Computed values

Task: estimate the r2SCAN+rVV10 result for ZrSi3C2Ge2 (P3m1).
Answer: calculated energy gap 0.00 eV

Task: estimate the HSE06 result for ZrSe2 (P-3m1) (+1% uniaxial strain along [1-100]) (remark: doubtful: the step to a band edge, which was taken from another method's bands, may not hold here).
Answer: calculated energy gap 0.61 eV
In the lab, unstrained ZrSe2 (P-3m1) shows a band gap of 1.18 eV.

Task: estimate the revTPSS result for YTaO4 (P-4m2) (at 12 GPa).
Answer: calculated energy gap 2.28 eV
Experiment gives YTaO4 (phase not stated) at ambient pressure an optical gap of 5.0 eV (luminescence excitation spectrum).

Q: What does HSE06@PBE give for Na2PdC2 (P-3m1)?
A: The calculated energy gap is 1.61 eV.
Experimentally, it has a smallest direct gap of 2.09 eV (powder, diffuse reflectance).